Calculated properties

Ru2B3 [P63/mmc] was studied in DFT (r2SCAN), where its total magnetic moment per atom equals 0.0 μB/atom.
Within r2SCAN+rVV10, chalcopyrite copper iron sulfide is found to have a cell volume per atom of 18 Å3/atom. Measurements on CuFeS2 (I-42d) find a volume of 18.22 Å³/atom (diffraction).
Within DFT (r2SCAN), hexagonal Zr<sub>3</sub>Mo<sub>2</sub>Ga<sub>3</sub>B [P6<sub>3</sub>/mcm] is found to have a ΔE<sub>f</sub> of -0.6 eV atom⁻¹.
WSe<sub>2</sub> grown in a hydrogen ambient (10^−3.5 bar, 900 °C, anion share 0.3) with Nb at a doping level of 10^19.83 cm⁻³ and given a post-growth anneal at 425 °C was studied in HSE06 defect energies with mass action (remark: in holes, at the solubility limit), where its log10 of the doping limit per cubic centimeter equals 20.89.
Within DFT (PBE), Lu2Nb2CN3 [R-3m] is found to have a total magnetic moment per atom of 0.0 μB/atom.
rhombohedral Pb<sub>7</sub>Bi<sub>2</sub>Te<sub>10</sub> [R-3m] was studied in DFT (r2SCAN), where its mass per unit volume equals 7.71 g/cm³, its energy above the convex hull of competing phases equals 34 meV per atom, its cohesive energy of the solid equals 2.88 eV atom⁻¹ and its N(E<sub>F</sub>) equals 0.05 per eV per atom.
Within VASP (PBE, initial state), H–Si(O)–O–Si–CN dimers at +0.5% strain is found to have a N 1s chemical shift of -0.55 eV and a Si 2p chemical shift for the left atom of 0.29 eV.
Within r2SCAN+rVV10, the (011) surface of NiPdO4 [P21/c] is found to have an electron affinity E<sub>ea</sub> calculated with a semilocal XC functional of 7.36 eV and an ionisation potential from a semi-local functional of 7.79 eV.
orthorhombic BaBiO<sub>2</sub>I [Cmcm] was studied in DFT (r2SCAN), where its ΔE<sub>f</sub> equals -2.0 eV atom⁻¹.
orthorhombic ZrTiGeSi<sub>3</sub> [Pmma] was studied in DFT-LDA, where its mass per unit volume equals 5.40 g/cm³ and its N(E<sub>F</sub>) equals 0.24 per eV per atom.
Within DD-RSH-CAM with spin-orbit coupling, K2NiF4-type cesium tetrachlorocadmate [I4/mmm] is found to have a theoretical DD-RSH-CAM E<sub>g</sub>(min. direct) − E<sub>g</sub>(fundamental) of 0.33 eV.
Within our DFT code (PBEsol), Si: silicon with 3 O added and 1 Si removed, structure 640529 is found to have a net change in energy since the start of -0.37 eV.
Within DFT (r2SCAN), orthorhombic Rh<sub>2</sub>InSi [Pmmn] is found to have a cell volume per atom of 16 Å3/atom.
ZnPtF6 [R-3] was studied in PBE0, where its theoretical E<sub>g</sub> equals 5.1 eV.
The (010) surface of orthorhombic Ho<sub>3</sub>Ir<sub>3</sub>Ga<sub>8</sub> [Immm] was studied in DFT (r2SCAN), where its specific surface energy equals 1.4 J/m2.
orthorhombic RbLiO [Pnma] was studied in hybrid DFT (HSE06), where its theoretical E<sub>g</sub> equals 3.9 eV.
antifluorite dipotassium oxide [Fm-3m] was studied in DFT (r2SCAN), where its mass per unit volume equals 2.43 g/cm³, its energy above the convex hull of competing phases equals -194 meV per atom and its cohesive energy of the solid equals 2.68 eV atom⁻¹. As measured, it has a density of 2.32 g/cm³ (cubic, 293 K, listed as specific gravity) and a cohesive energy of 2.72 eV per atom (heats of formation).
The (111) surface of monoclinic bismuth tribromide (BiBr<sub>3</sub>) [C2/m] was studied in optB86b-vdW, where its specific surface energy equals 0.2 J/m2.
Within r2SCAN+rVV10, the (111) surface of CaSn3 [Pm-3m] is found to have a workfunction of 3.7 eV.
20 µm of 3C-BP, doped to 4e15 cm⁻³ was studied in VASP (PBE) (remark: an upper limit), where its log10 of the tunneling current density at breakdown equals -20 A/cm².
monoclinic Ge<sub>2</sub>TeS<sub>3</sub> [C2] was studied in hybrid DFT (HSE06), where its theoretical E<sub>g</sub> equals 2.3 eV.
tetragonal USn<sub>2</sub>Bi [P4/mmm] was studied in DFT (r2SCAN), where its total magnetic moment per atom equals 0.0 μB/atom.
the AlIn<sub>3</sub>Sb<sub>4</sub> system at a strain level of +1 percent was studied in VASP (HSE06, coarse mesh), where its log10 of the direct hole-hole-electron Auger recombination coefficient equals -29.31 cm⁶/s and its energy offset of the lowest satellite valley (X or L) equals 0.404 eV.
tetragonal Nb<sub>2</sub>OsB<sub>2</sub> [P4/mnc] was studied in DFT (r2SCAN), where its mass per unit volume equals 11.06 g/cm³, its energy above the convex hull of competing phases equals 24 meV per atom, its cohesive energy of the solid equals 7.34 eV atom⁻¹ and its N(E<sub>F</sub>) equals 0.45 per eV per atom.